1. niobium selenide (NbSe2), two-dimensional (2D) nanosheet, uniaxial strain εyy = -2.4%, y in-plane and ⊥ shortest lattice vector: PET-MAD-S 1.6 (machine-learned potential) strain-induced change in total energy 3.201 meV atom⁻¹, uniaxial stress (tension positive) -1.257 N/m
2. ZnGeN2 (R3m), at 12 gigapascals: PW91 (remark: without LO-TO splitting) maximum zone-center phonon frequency (no LO-TO splitting) 800 cm-1 [experimental value: ZnGeN2 (Pna21) at ambient pressure: highest zone-centre phonon = 785.9 cm⁻¹ (single crystal, polarized micro-Raman)]
3. strontium iron tantalum oxide (Sr2FeTaO6) (P4/mmm): SevenNet-0 (machine-learned potential) compression modulus 147 GPa
4. SiGe5N8 (I-4), under biaxial strain of -2% in the (001) plane: PBE (remark: doubtful) hole effective mass (harmonic mean over directions) 1.645 m_e
5. lead titanium niobium oxide (Pb2TiNbO6) (P4/mmm): r2SCAN formation energy from the elements -2.42 eV/atom
6. La2RuAlO6 (I4/m), -0.75% biaxial strain in the (001) plane: PBEsol a 5.372 Å, lattice parameter c 7.855 Å, theoretical density 7.352 g cm⁻³, mean nearest-neighbor separation 2.010 Å, shortest Ru–neighbor distance in the first coordination shell 2.014 Å, distance from Ru to its farthest first-shell neighbor 2.025 Å
7. Sr2PdZnO4 (P4/mmm): LDA mean atomic volume 16.3 A^3/atom
8. Zr3GeO8 (I-42m): GW (G0W0@PBE) computed minimum direct band gap 5.742 eV
9. strontium gallium niobium oxide (Sr2GaNbO6) (P4/mmm), shear strain of +2.4% between the [100] and [001] directions: PBEsol strain-induced change in total energy 2.026 meV atom⁻¹, shear stress τ 2.179 GPa
10. WC-type NbN (P-6m2), +2.25% biaxial strain in the (0001) plane: LDA average DOS within approximately ±0.2 eV of the Fermi level 0.142 states/eV per atom, strain-induced change in total energy 25.75 meV atom⁻¹, ⟨σ∥⟩ (tension positive) 16.40 GPa
11. Na2Hf3Cl8 (R3m), +1.5% biaxial strain in the (11-20) plane: PBE0@PBE computed band gap Eg 1.62 eV
12. Ag2Al3 intermetallic (P-3m1), -1.5% uniaxial strain parallel to [0001]: PBE average DOS within approximately ±0.2 eV of the Fermi level 0.353 states/eV per atom, strain-induced change in total energy 1.470 meV atom⁻¹, uniaxial stress (tension positive) -1.919 GPa
13. AlB3N4 (Pm), shear strain of +1.8% between the [100] and [010] directions: PBEsol computed band gap Eg 2.58 eV
14. nickel vanadium telluride (NiVTe4) (P2_1/m): PBEsol mean atomic volume 23.8 A^3/atom
15. cubic AlN (F-43m), +2% uniaxial strain parallel to [001]: PBEsol relative permittivity εr (electronic contribution, averaged over directions) 4.656, direction-averaged n(0) 2.158, Δn (ne − no) -0.004 [experimental value: unstrained AlN (phase not stated): refractive index = 2.2 (single crystal, approximate, nearly constant over 400-600 nm); unstrained AlN (zinc blende, F-43m): electronic permittivity = 4.2]
16. GeSiN2O (Cm), -1.2% biaxial strain in the (001) plane: AM05 strain-induced change in total energy 3.365 meV atom⁻¹, ⟨σ∥⟩ (tension positive) -3.396 GPa
17. K4Cl3Br (R-3m), +2% biaxial strain in the (0001) plane: PBE+D3 electron effective mass m* 0.44 m_e
18. WTiV2O8 (C2/m), +4.5% uniaxial strain along [100]: PBE mean atomic volume 10.8 A^3/atom
19. manganese cadmium zinc oxide (MnCd2Zn3O6) (P3m1): PBE computed band gap Eg 0.00 eV
20. Sb2Se2Te (R3m): PBE+D3(BJ) mean atomic volume 27.8 A^3/atom [experimental value: volume = 28.79 Å³/atom (diffraction)]
21. rutile NiF2, +0.8% uniaxial strain parallel to [110]: PBEsol strain averaged over the two transverse directions -0.169 %
22. Zr3SSe4Te (P3m1): r2SCAN (remark: doubtful: it includes the strain energy of another functional's geometry) formation energy from the elements -1.50 eV/atom
23. HfZr4O10 (I4/mmm), -1.5% biaxial strain in the (001) plane: SevenNet-l3i5+D3(BJ) (machine-learned potential) strain-induced change in total energy 7.272 meV atom⁻¹, ⟨σ∥⟩ (tension positive) -6.722 GPa
24. A-type Y2O3 (P-3m1): PBEsol (remark: without LO-TO splitting) maximum zone-center phonon frequency (no LO-TO splitting) 505 cm-1 [experimental value: Y2O3 (Ia-3): highest zone-centre phonon = 592 cm⁻¹ (powder, Raman)]
25. Sn7Ge3Si6 (Pm), +3% biaxial strain in the (010) plane: PET-MAD-S 1.6 (machine-learned potential) mean atomic volume 27.9 A^3/atom
26. InAlN2 (R-3m): HSE06@PBE computed minimum direct band gap 3.519 eV [experimental value: Al0.5In0.5N (alloy, wurtzite, P63mc): optical gap = 2.56 eV (film, sputtered on sapphire, degenerate n-type 10^20-10^21 cm-3, Burstein-Moss shifted)]
27. Mo2Se3Te (P-3m1): optB86b-vdW (remark: doubtful) electron effective mass m* 0.77 m_e
28. gallium aluminum oxide (GaAlO3) (Cm): MS2 computed minimum direct band gap 3.608 eV [experimental value: GaAlO3 (alloy, R-3c): band gap = 6.45 eV (film, XPS energy-loss onset)]
29. hafnium nitride (Hf3N4) (I-43d): PBE0 computed minimum direct band gap 3.689 eV [experimental value: Hf3N4 (cubic Th3P4 type, I-43d): band gap = 1.8 eV (nearly direct; spectroscopy combined with theory, soft X-ray spectroscopy)]
30. Ti2AlN (P63/mmc), -0.5% biaxial strain in the (10-10) plane: PBEsol lattice parameter c 13.46 Å, theoretical density 4.442 g cm⁻³, mean nearest-neighbor separation 2.243 Å, shortest N–neighbor distance in the first coordination shell 2.057 Å, distance from N to its farthest first-shell neighbor 2.063 Å, strain component in the direction normal to (10-10) 0.260 % [experimental value: unstrained Ti2AlN (H phase, P63/mmc): a = 2.991, c = 13.619 Å; unstrained Ti2AlN (hexagonal H phase, P63/mmc): density = 4.31 g/cm³ (298 K, calculated from lattice parameters)]
31. Ni2GeSi (Pmm2), +0.8% uniaxial strain parallel to [001]: MACE-MPA-0 (machine-learned potential) strain-induced change in total energy 0.716 meV atom⁻¹, uniaxial stress (tension positive) 2.296 GPa
32. L10 NiFe (P4/mmm), started as P4/mmm: MACE-MPA-0 (machine-learned potential) formation energy from the elements -0.05 eV/atom